We ran PBEsol on Y2Zn3MgSi4 (Fmmm) and found that its bulk modulus B0 is 89 GPa.
When cadmium orthostannate (C2/m) is calculated with EV93, the effective mass of electrons is 0.21 mₑ. Experimentally, Cd2SnO4 (Fd-3m) has an electron mass of 0.22 m_e (film, method of four coefficients).